Calculated properties

[r2SCAN+rVV10 shifted to the HSE06 gap] Tl3Pm2TmSe6 in C2/m: refractive index at 589 nm (along b) = 2.99, refractive index at 589 nm (along a) = 2.99, refractive index at 589 nm (perpendicular to the ab plane) = 3.07
[r2SCAN shifted to the HSE06 gap] Ca2CePuN4 in P2/m: refractive index at 589 nm (nearly perpendicular to the bc plane) = 2.78, refractive index at 589 nm (at 6° from c) = 3.32, refractive index at 589 nm (along b) = 4.33
[r2SCAN+rVV10 shifted to the HSE06 gap] C34H32N2S2 in P-1: refractive index at 589 nm (at 36° from a) = 1.60, refractive index at 589 nm (at 36° from b) = 1.98, refractive index at 589 nm (at 45° from c) = 3.52
[r2SCAN+U+rVV10 shifted to the HSE06 gap] NiPNO5 in Pmn21: refractive index at 589 nm (along a) = 1.66, refractive index at 589 nm (along b) = 1.98, refractive index at 589 nm (along c) = 1.94
[r2SCAN shifted to the HSE06 gap] HgAl2O4 in I-4: refractive index at 589 nm (across c) = 1.86, refractive index at 589 nm (along c) = 1.81
[r2SCAN shifted to the HSE06 gap] Li3PaSn2Se6 in C2/m: refractive index at 589 nm (perpendicular to the ab plane) = 3.01, refractive index at 589 nm (along b) = 3.59, refractive index at 589 nm (along a) = 3.60
[r2SCAN shifted to the HSE06 gap+SOC] BiScIn2O6 in R3: refractive index at 589 nm (across c) = 2.35, refractive index at 589 nm (along c) = 2.28
[r2SCAN shifted to the HSE06 gap] Pb2HgO2(SO4) in C2: refractive index at 589 nm (perpendicular to the ab plane) = 2.02, refractive index at 589 nm (along b) = 2.04, refractive index at 589 nm (along a) = 2.11
[r2SCAN shifted to the HSE06 gap] Sr2SmCu2GaO7 in Ima2: refractive index at 589 nm (along a) = 1.95, refractive index at 589 nm (along b) = 2.39, refractive index at 589 nm (along c) = 2.37
[r2SCAN+rVV10 shifted to the HSE06 gap] Se2Br in C2/m: refractive index at 589 nm (at 56° from c) = 2.85, refractive index at 589 nm (at 32° from a) = 4.50, refractive index at 589 nm (along b) = 4.64
[r2SCAN shifted to the HSE06 gap] Rb2Y4Cu4S9 in C2/m: refractive index at 589 nm (at 18° from a) = 2.58, refractive index at 589 nm (along b) = 2.62, refractive index at 589 nm (at 37° from c) = 2.74
[r2SCAN shifted to the HSE06 gap] Ba2V2TeO10 in Pbca: refractive index at 589 nm (along a) = 2.11, refractive index at 589 nm (along b) = 2.12, refractive index at 589 nm (along c) = 2.08
[r2SCAN shifted to the HSE06 gap] Y3(BO3)S3 in P-1: refractive index at 589 nm (at 12° from c) = 2.35, refractive index at 589 nm (at 16° from a) = 2.39, refractive index at 589 nm (at 12° from b) = 2.42
[r2SCAN+rVV10 shifted to the HSE06 gap] ordered SnSe1.5S0.5 in Pm: refractive index at 589 nm (along b) = 3.47, refractive index at 589 nm (nearly perpendicular to the ab plane) = 3.52, refractive index at 589 nm (at 5° from a) = 3.68
[r2SCAN+rVV10 shifted to the HSE06 gap] CeErSe3 in Cmcm: refractive index at 589 nm (along a) = 2.75, refractive index at 589 nm (along b) = 2.72, refractive index at 589 nm (along c) = 2.73
[r2SCAN shifted to the HSE06 gap] Sr3MoN4 in Pbca: refractive index at 589 nm (along a) = 2.39, refractive index at 589 nm (along b) = 2.41, refractive index at 589 nm (along c) = 2.45
[r2SCAN shifted to the HSE06 gap] Ga4B6O15 in R3: refractive index at 589 nm (across c) = 1.64, refractive index at 589 nm (along c) = 1.67
[r2SCAN shifted to the HSE06 gap] BaNd2Sc2O7 in P42/mnm: refractive index at 589 nm (across c) = 2.04, refractive index at 589 nm (along c) = 2.06
[r2SCAN shifted to the HSE06 gap] Mg9Si5 in R32: refractive index at 589 nm (across c) = 5.65, refractive index at 589 nm (along c) = 6.40
[r2SCAN shifted to the HSE06 gap] AgPb2PuO6 in R3: refractive index at 589 nm (across c) = 3.05, refractive index at 589 nm (along c) = 2.97
[r2SCAN+rVV10 shifted to the HSE06 gap] RbZrS2F in P21/m: refractive index at 589 nm (nearly perpendicular to the bc plane) = 2.03, refractive index at 589 nm (at 8° from c) = 2.29, refractive index at 589 nm (along b) = 2.64
[r2SCAN shifted to the HSE06 gap] LiTaAs2O6 in C2: refractive index at 589 nm (nearly perpendicular to the ab plane) = 1.93, refractive index at 589 nm (along b) = 1.95, refractive index at 589 nm (at 8° from a) = 2.12
[r2SCAN+rVV10 shifted to the HSE06 gap] Er7C2NI12 in P-1: refractive index at 589 nm (at 37° from b) = 2.38, refractive index at 589 nm (at 26° from c) = 2.41, refractive index at 589 nm (at 18° from a) = 2.49
[r2SCAN+rVV10 shifted to the HSE06 gap] C28H10F10 in P-1: refractive index at 589 nm (at 27° from b) = 1.47, refractive index at 589 nm (at 30° from a) = 1.87, refractive index at 589 nm (at 14° from c) = 2.47
[r2SCAN shifted to the HSE06 gap] orthorhombic perovskite SmScO3: refractive index at 589 nm (along a) = 2.06, refractive index at 589 nm (along b) = 2.02, refractive index at 589 nm (along c) = 2.07; vs measured: SmScO3 (Pnma): refractive index 2.07 (film, ellipsometry at 400 nm)
[r2SCAN shifted to the HSE06 gap] Ba3ScAl2O8 in C2/m: refractive index at 589 nm (along b) = 1.87, refractive index at 589 nm (at 17° from c) = 1.95, refractive index at 589 nm (at 20° from a) = 2.48
[r2SCAN+U shifted to the HSE06 gap] Ti2V4O9 in P-3c1: refractive index at 589 nm (across c) = 3.38, refractive index at 589 nm (along c) = 1.59
[r2SCAN shifted to the HSE06 gap] orthorhombic KSCN: refractive index at 589 nm (along a) = 1.89, refractive index at 589 nm (along b) = 1.94, refractive index at 589 nm (along c) = 1.58; vs measured: refractive index 1.66 (at 589 nm)
[r2SCAN+U shifted to the HSE06 gap] Co2Mn3Ti(PO4)6 in P1: refractive index at 589 nm (along b) = 1.99, refractive index at 589 nm (along a) = 2.03, refractive index at 589 nm (perpendicular to the ab plane) = 2.24
[r2SCAN+rVV10 shifted to the HSE06 gap] Cs2RbAlSb2 in Ibam: refractive index at 589 nm (along a) = 3.44, refractive index at 589 nm (along b) = 3.01, refractive index at 589 nm (along c) = 3.25
[r2SCAN+U+rVV10 shifted to the HSE06 gap] Na2Mn3Br8 in R-3m: refractive index at 589 nm (across c) = 1.88, refractive index at 589 nm (along c) = 1.87
[r2SCAN+rVV10 shifted to the HSE06 gap] K2SrNpCl8 in P2/m: refractive index at 589 nm (at 26° from a) = 1.80, refractive index at 589 nm (at 28° from c) = 1.84, refractive index at 589 nm (along b) = 1.86